Benchmark for KH7C3O3 (C2/m)

### Volume
| source | value | notes |
|---|---|---|
| r2SCAN+rVV10 | 8.53 Å³/atom | calculated |
| measured | 8.87 Å³/atom | 173 K, diffraction |